{"formula": "InGaAlAs3(1 0 0) surface", "sg": "Imm2", "case": "4.1 Å slab", "xc": "HSE06@PBE", "calculated lowest direct bandgap [eV]": 2.138}
{"formula": "MgCdS2(11-20) surface", "sg": "R3m", "case": "6.1 Å slab", "xc": "HSEsol", "calculated lowest direct bandgap [eV]": 3.382}
{"formula": "W3MoS7Te", "sg": "Cm", "xc": "WC", "calculated lowest direct bandgap [eV]": 1.501}
{"formula": "wurtzite mercury(II) telluride(10-10) surface", "case": "8.0 Å slab", "xc": "revPBE", "calculated lowest direct bandgap [eV]": 0.734, "observed": "bulk HgTe (zincblende, F-43m): band gap 0.0 eV (298 K, zero-gap, direct)"}
{"formula": "tetragonal thallium indium telluride", "sg": "I4/mcm", "xc": "HSE06@PBE", "calculated lowest direct bandgap [eV]": 1.099}
{"formula": "hexagonal caesium magnesium chloride(11-20) surface", "sg": "P63/mmc", "case": "7.4 Å slab", "xc": "DFT (PBEsol)", "calculated lowest direct bandgap [eV]": 5.227, "observed": "bulk CsMgCl3 (P63/mmc): band gap 8.5 eV"}
{"formula": "InGaSe2", "sg": "P-3m1", "xc": "r2SCAN+D3(BJ)+SOC", "calculated lowest direct bandgap [eV]": 0.829}
{"formula": "lithium bismuthate", "sg": "R-3c", "xc": "HSE06@PBE", "calculated lowest direct bandgap [eV]": 1.523, "observed": "LiBiO3 (Pccn): optical gap 1.7 eV (diffuse reflectance)"}
{"formula": "Na2CdCl4(0 1 0) surface", "sg": "Pbam", "case": "5.9 Å slab", "xc": "HSE06@PBE", "calculated lowest direct bandgap [eV]": 5.503}
{"formula": "Al2PAs(11-20) surface", "sg": "R3m", "case": "3.9 Å slab", "xc": "DFT (LDA)", "calculated lowest direct bandgap [eV]": 2.197}
{"formula": "CsCNS(1 0 0) surface", "sg": "Pnma", "case": "4.1 Å slab", "xc": "DFT (PBEsol)", "calculated lowest direct bandgap [eV]": 4.283}
{"formula": "RbScO2(11-20) surface", "sg": "P63/mmc", "case": "4.9 Å slab", "xc": "DFT (PBE)", "calculated lowest direct bandgap [eV]": 1.792}
{"formula": "B4 magnesium monoxide", "xc": "HSE06@PBE", "calculated lowest direct bandgap [eV]": 5.069, "observed": "MgO (magnesia, Fm-3m): band gap 7.8 eV"}
{"formula": "ZrMo2O8", "sg": "P-3m1", "case": "sheet, 1 layer", "xc": "HSE06@PBE", "calculated lowest direct bandgap [eV]": 5.180}
{"formula": "WMoS2Se2", "sg": "Cm", "xc": "PBE+D3(BJ)", "calculated lowest direct bandgap [eV]": 1.286, "observed": "WMoS2Se2 (alloy, P63/mmc): optical gap 1.74 eV (nanostructure, UV-Vis absorbance)"}
{"formula": "Al3PAsSb(0 1 0) surface", "sg": "Cm", "case": "8.2 Å slab", "xc": "HSE06@PBE", "calculated lowest direct bandgap [eV]": 1.958}
{"formula": "scheelite-type NaO4I(0 0 1) surface", "case": "11.7 Å slab", "xc": "PBE0@PBE", "calculated lowest direct bandgap [eV]": 5.073}
{"formula": "aluminium nitride(1 1 0) surface", "sg": "F-43m", "case": "15.5 Å slab", "xc": "PBE0@PBE", "calculated lowest direct bandgap [eV]": 4.952, "observed": "AlN (F-43m): smallest direct gap 5.93 eV (film, spectroscopic ellipsometry)"}
{"formula": "Zn2SSe(0 1 0) surface", "sg": "Pmc21", "case": "13.7 Å slab", "xc": "HSE06@PBE", "calculated lowest direct bandgap [eV]": 2.639}
{"formula": "LaSi2NbO8(1 0 0) surface", "sg": "I-4m2", "case": "10.3 Å slab", "xc": "DFT (PBEsol)", "calculated lowest direct bandgap [eV]": 2.539}
{"formula": "triclinic ruthenium tetraphosphide", "xc": "HSE06@PBE", "calculated lowest direct bandgap [eV]": 2.148, "observed": "band gap 0.64 eV (h, triclinic, powder, 400 to 550 K, thermal gap, twice the resistivity activation energy, resistivity vs temperature)"}
{"formula": "TiSn3S7Se", "sg": "Cm", "xc": "hybrid DFT (HSE06)", "calculated lowest direct bandgap [eV]": 1.205}
{"formula": "InAl2P2As", "sg": "Imm2", "case": "(100) surface, 6.0 Å film", "xc": "DFT (PBEsol)", "calculated lowest direct bandgap [eV]": 0.735}
{"formula": "monoclinic zinc tungsten oxide(0 0 1) surface", "case": "4.9 Å slab", "xc": "DFT (PBE)", "calculated lowest direct bandgap [eV]": 3.973}